hexagonal CuS: calculated and measured properties

### Volume
| source | value | notes |
|---|---|---|
| PBEsol | 16.36 Å³/atom | calculated |
| r2SCAN+rVV10 | 16.55 Å³/atom | calculated |
| LAK | 17.83 Å³/atom | calculated |
| vdW-DF-cx | 16.62 Å³/atom | calculated |
| PBE+D3 | 16.48 Å³/atom | calculated |
| HSE06 | 17.19 Å³/atom | calculated |
| revPBE+D3 | 16.16 Å³/atom | calculated |
| LDA | 15.79 Å³/atom | calculated |
| MACE-MPA-0 (machine-learned potential) | 17.14 Å³/atom | calculated |
| r²SCAN | 16.77 Å³/atom | calculated |
| PBE | 17.27 Å³/atom | calculated |
| HSEsol | 16.51 Å³/atom | calculated |
| r2SCAN+D3(BJ) | 16.43 Å³/atom | calculated |
| PBE0 | 17.15 Å³/atom | calculated |
| measured | 17.01 Å³/atom | diffraction |
| measured | 16.96 Å³/atom | 295 K, diffraction |
| measured | 16.97 Å³/atom | diffraction |
| measured | 17.04 Å³/atom | diffraction |

### Lattice constant a
| source | value | notes |
|---|---|---|
| optB86b-vdW | 3.784 Å | calculated |
| vdW-DF-cx | 3.763 Å | calculated |
| vdW-DF3-opt2 | 3.782 Å | calculated |
| revTPSS | 3.774 Å | calculated |
| r²SCAN | 3.771 Å | calculated |
| PBEsol | 3.743 Å | calculated |
| r2SCAN+rVV10 | 3.756 Å | calculated |
| HSE06 | 3.809 Å | calculated |
| PBE0 | 3.803 Å | calculated |
| LDA | 3.697 Å | calculated |
| SCAN | 3.76 Å | calculated |
| OFR2 | 3.755 Å | calculated |
| vdW-DF2 | 3.932 Å | calculated |
| PBE | 3.806 Å | calculated |
| measured | 3.79 Å | covellite type (B18) |

### Lattice constant c
| source | value | notes |
|---|---|---|
| SCAN | 16.33 Å | calculated |
| r2SCAN+D4 | 16.25 Å | calculated |
| RPBE | 16.73 Å | calculated |
| revPBE+D3 | 16.08 Å | calculated |
| PBE+D3 | 16.21 Å | calculated |
| vdW-DF2 | 17.15 Å | calculated |
| r2SCAN+D3(BJ) | 16.2 Å | calculated |
| LDA | 16.01 Å | calculated |
| PBE0 | 16.42 Å | calculated |
| BEEF-vdW | 16.68 Å | calculated |
| PBEsol | 16.19 Å | calculated |
| PBE | 16.5 Å | calculated |
| r²SCAN | 16.34 Å | calculated |
| HSE06 | 16.42 Å | calculated |
| measured | 16.36 Å | covellite |

### Formation energy
| source | value | notes |
|---|---|---|
| PBE | -0.202 eV/atom | calculated |
| HSE06 | -0.257 eV/atom | calculated |
| MS2 | -0.111 eV/atom | calculated |
| PBEsol | -0.233 eV/atom | calculated |
| PET-MAD-S 1.6 (machine-learned potential) | -0.299 eV/atom | calculated |
| r²SCAN | -0.286 eV/atom | calculated |
| revTPSS | -0.053 eV/atom | calculated |
| PBE0 | -0.25 eV/atom | calculated |
| r2SCAN+D4 | -0.284 eV/atom | calculated |
| PET-OMat-S (machine-learned potential) | -0.197 eV/atom | calculated |
| HSEsol | -0.282 eV/atom | calculated |
| LDA | -0.322 eV/atom | calculated |
| revPBE+D3 | -0.148 eV/atom | calculated |
| rev-vdW-DF2 | -0.299 eV/atom | calculated |
| measured | -53.1 kJ/mol, or -0.275 eV/atom | formation enthalpy, 298 K |

### Density
| source | value | notes |
|---|---|---|
| r2SCAN+D3(BJ) | 4.83 g/cm³ | calculated |
| PBEsol | 4.822 g/cm³ | calculated |
| r²SCAN | 4.73 g/cm³ | calculated |
| PBE | 4.596 g/cm³ | calculated |
| r2SCAN+rVV10 | 4.8 g/cm³ | calculated |
| measured | 4.76 g/cm³ | hexagonal, 298 K |
| measured | 4.7 g/cm³ | covellite, specific gravity of mineral |

### Cohesive energy
| source | value | notes |
|---|---|---|
| r²SCAN | 3.71 eV/atom | calculated |
| the RPA on formation and cohesion (on PBEsol's orbitals) | 3.2 eV/atom | calculated |
| r2SCAN+rVV10 | 3.89 eV/atom | calculated |
| RPA, on the r2SCAN structure | 3.25 eV/atom | calculated |
| PBE | 3.49 eV/atom | calculated |
| measured | 670.2 kJ/mol, or 3.473 eV per atom | 298.15 K, atomisation enthalpy at 298 K |
| measured | 668 kJ/mol, or 3.46 eV per atom | heats of formation |